According to RPBE, PbSnPSb (R3m) has a mean electron effective mass of 0.38 electron masses.

According to PET-MAD-S 1.6 (machine-learned potential), rock-salt SiC (Fm-3m) has an energy relative to the R3m structure of 796.9 meV/atom.

At the PET-OMAD-S (machine-learned potential) level, HfZrO4 (P-4m2) shows a volume of 11.0 Å³ per atom.

At the MACE-MPA-0+D3(BJ) (machine-learned potential) level, TiSn3S3Se5 (P3m1) shows a volume of 23.4 Å³ per atom.

According to LDA, Ni2CoPd (P4/mmm) has a density of states within about 0.2 eV of the Fermi level of 1.166 states/eV per atom, a mean Fermi velocity of 2.922 10⁵ m/s, a spin polarisation near the Fermi level of -64.01 % and a largest spin moment on one atom of 1.777 μB.

According to GW (G0W0 from PBE), Al2O3 (R3m) (+1.5% biaxial strain in the (0001) plane) has a computed band gap of 6.35 eV. Experimentally, unstrained Al2O3 (phase not stated) has a band gap of 8.8 eV (direct).

At the rev-vdW-DF2 level, Li2Co3F8 (R-3m) shows a largest spin moment on one atom of 2.657 μB.

At the PBEsol level, LiNbSe3 (R-3c) (at 1 GPa) shows a density of states within about 0.2 eV of the Fermi level of 0.159 states/eV per atom.

According to WC, IrCo2Ni (P4/mmm) (at 16 GPa) has a net magnetic moment of 0.85 μB per atom.

At the PBE level, CoAg2Cu5 (P3m1) (-2.25% uniaxial strain along [1-100]) shows a mean transverse strain of 0.816 %.

According to PBE, Al3As2PO12 (C2) has a computed band gap of 4.07 eV.

According to LDA, InAlNSb (P3m1) has a density of states within about 0.2 eV of the Fermi level of 0.229 states/eV per atom.

According to PET-OMat-S (machine-learned potential), Mg2Cd3SeTe4 (Cm) (+3% uniaxial strain along [010]) has an energy relative to the unstrained cell of 3.534 meV/atom and a uniaxial stress, positive in tension of 1.124 GPa.

According to PBEsol, L12 Ni3Al has a lattice constant a of 3.519 Å, a density of 7.739 g/cm³, a mean distance to the nearest neighbour of 2.488 Å, a shortest distance from Al to its first shell of neighbours of 2.488 Å and a longest distance from Al to its first shell of neighbours of 2.488 Å. Experimentally, it has a = 3.589 Å (L1_2, 298 K) and a density of 7.5 g/cm³.

According to PBEsol, beta-Si3N4 (P6_3/m) has a volume of 10.5 Å³ per atom. When it is measured, the volume is 10.40 Å³/atom (295 K, diffraction).

According to PET-OMAD-S+D3(BJ) (machine-learned potential), Ag3AuI4 (P3m1) (-1.5% biaxial strain in the (0001) plane, other dimensions held) has an energy relative to the unstrained cell of 3.163 meV/atom and a mean in-plane stress, positive in tension of -1.249 GPa.